| formula | space group | system | method | remark | result | experiment |
|---|---|---|---|---|---|---|
| VO2 | - | (100) film, about 11 Å thick, with S for the outermost O | DFT-LDA | - | mean distance to the nearest neighbour 1.884 Å; height between the outermost atoms 12.12 Å; distance from a replaced site to the nearest atom of the rest of the film 2.235 Å | - |
| monoclinic ordered TiS₁.₅Se₀.₅ | Cm, #8 | atomically thin sheet, 1 ML | PBE+rVV10L | - | electron affinity 5.87 eV | - |
| W2MoGeSi5 | Cm | - | DFT (PBEsol) | - | formation energy -0.42 eV/atom | - |
| CrTiS4 | Cmmm | neutral Ti vacancy, 24-atom cell, from the pure elements | vdW-DF-C09 | - | formation energy 6.03 eV | - |
| orthorhombic ordered GaAs₀.₂₅Sb₀.₇₅ | Amm2, #38 | neutral antisite arsenic on the antimony sublattice (As(Sb)) (site 2 of 2), 32-atom supercell, elemental reference states | revTPSS | doubtful: it includes the strain energy of another functional's geometry | formation energy -0.18 eV | - |
| rhombohedral ordered Ga₀.₇₅Al₀.₂₅Sb | R3m, #160 | zinc at the aluminum position (Zn(Al)), 1 of 4 replaced | DFT (PBEsol) | - | lattice constant a 4.319 Å; lattice constant c 42.47 Å; mean distance from the doped site to its 4 nearest neighbours 2.598 Å; change in volume per atom -0.576 % | - |
| triclinic CdZnSeTe | P1, #1 | gallium at the zinc position (Ga(Zn)) (next to 1 Se and 3 Te), 1 of 6 replaced | PET-MAD-S 1.6 (machine-learned potential) | - | substitution energy 0.68 eV | - |
| hexagonal In₂AlGaSn₈P₄ | P6̄m2, #187 | - | DFT (PBE) | - | density of states within about 0.4 eV of the Fermi level 0.455 states/eV per atom | - |
| α-germanium(II) selenide | - | atomically thin sheet, 4-layer slab | rev-vdW-DF2 | - | mean distance to the nearest neighbour 2.569 Å; height between the outermost atoms 19.15 Å; mean spacing of the layers 5.516 Å | - |
| GeSSe | - | neutral antisite selenium on the germanium sublattice (Se(Ge)) in a sheet, 36-atom simulation cell, biaxially strained in-plane by -1% | hybrid DFT (HSE06) | doubtful | electron affinity 5.57 eV | - |
| (110) orthorhombic ordered HgSe₀.₅Te₀.₅ surface | Pmc2₁, #26 | film thickness 7.7 Å | PBE+D4 | - | computed smallest direct gap 0.639 eV | - |
| VSiC2 | R3m | (11-20) surface, 4.6 Å film | DFT (PBE) | - | work function 4.60 eV | - |
| cubic ordered Zn₀.₇₅Cd₀.₂₅Te | P4̄3m, #215 | - | DFT (PBEsol) | - | volume 29.2 Å³/atom | - |
| monoclinic W₂Mo₂S₅Se₃ | Cm, #8 | atomically thin sheet, 1 ML | HSE06@PBE | - | computed smallest direct gap 2.166 eV | - |
| InGa3Sb4 | R3m | Hg substituting for Ga (site 2 of 3), 1 in 12 | DFT (r2SCAN) | - | substitution energy 0.95 eV | - |
| monoclinic AlIn₃Ga₂P₂Sb₄ | C2, #5 | - | DFT (r2SCAN) | - | density 5.102 g/cm³; mean distance to the nearest neighbour 2.582 Å; lattice constant a 6.125 Å; lattice constant b 18.39 Å; lattice constant c 6.125 Å; β of the conventional cell 90.25 ° | - |
| tetragonal VTaC₂ | P4/mmm, #123 | neutral carbon vacancy (Vac(C)) (next to 4 Ta and 2 V), supercell of 32 atoms | DFT (PBE) | - | density of states within about 0.4 eV of the Fermi level 0.557 states/eV per atom | - |
| chalcopyrite cadmium germanium diarsenide | I4̄2d, #122 | - | PW91 | - | computed band gap 0.00 eV | band gap = 0.57 eV |
| Ti6AlSiC4 | P-6m2 | B substituting for C (site 1 of 2), 1 in 16 | MACE-MPA-0 (machine-learned potential) | - | substitution energy 1.46 eV | - |
| NbW | Cmmm | (010) surface, 13.5 Å film | r²SCAN+SOC | - | density of states within about 0.2 eV of the Fermi level 0.749 states/eV per atom | - |
| pyrite-type palladium diarsenide | - | tin at the arsenic position (Sn(As)), 1 of 16 replaced | DFT (r2SCAN) | - | density of states within about 0.4 eV of the Fermi level 0.280 states/eV per atom | - |
| (112̄0) trigonal MnCoNi surface | P3m1, #156 | film thickness 3.6 Å | DFT (PBEsol) | - | density of states within about 0.2 eV of the Fermi level 1.268 states/eV per atom; spin polarisation near the Fermi level -52.54 %; largest spin moment on one atom 3.828 μB | - |
| orthorhombic Ta₂F | Fmmm, #69 | neutral fluorine interstitial (Fᵢ), supercell of 36 atoms | DFT (r2SCAN) | - | largest shift of a host atom 0.361 Å | - |
| scandium | - | thin (111)-oriented layer, thickness: approx. 8 Å | MS2 | - | work function 3.77 eV | - |
| rhombohedral SnGeSTe | R3m, #160 | antimony at the tellurium position (Sb(Te)), 1 of 7 replaced | LAK | doubtful: it includes the strain energy of another functional's geometry | substitution energy 0.53 eV | - |
| orthorhombic Ti₂GeO₆ | C222, #21 | - | rigid-ion Morse (force field) | - | bulk modulus 98 GPa | - |
| monoclinic NbW₂GeSi₅ | Cm, #8 | neutral antisite germanium on the tungsten sublattice (Ge(W)) (next to 2 Ge and 8 Si), supercell of 27 atoms | TPSS | - | density of states within about 0.4 eV of the Fermi level 0.254 states/eV per atom | - |
| (001) monoclinic ordered Ge₀.₅Si₀.₅O₂ surface | P2₁/c, #14 | film thickness 7.0 Å | PBE+D3 | doubtful: it includes the strain energy of another functional's geometry | surface energy 1.62 J/m2 | - |
| (100) orthorhombic PtPdGeSi surface | Pmn2₁, #31 | film thickness 5.4 Å | PET-MAD-S 1.6 (machine-learned potential) | - | surface energy 1.38 J/m2 | - |
| hexagonal TaCrN₂ | P6̄, #174 | - | SevenNet-0 (machine-learned potential) | - | volume 10.5 Å³/atom | - |
| tetragonal NaSrPbLaTi₄O₁₂ | P4̄2m, #111 | - | MACE-MPA-0 (machine-learned potential) | doubtful: the cell and its end members may not have kept one structure | energy of mixing from NaSr2LaTi4O12 and NaPb2LaTi4O12 in the P-42m structure -2.651 meV/atom | - |
| (0001) hexagonal titanium(IV) carbide surface | P6₃/mmc, #194 | film thickness 12.9 Å | rVV10 | doubtful | density of states within about 0.2 eV of the Fermi level 0.105 states/eV per atom | - |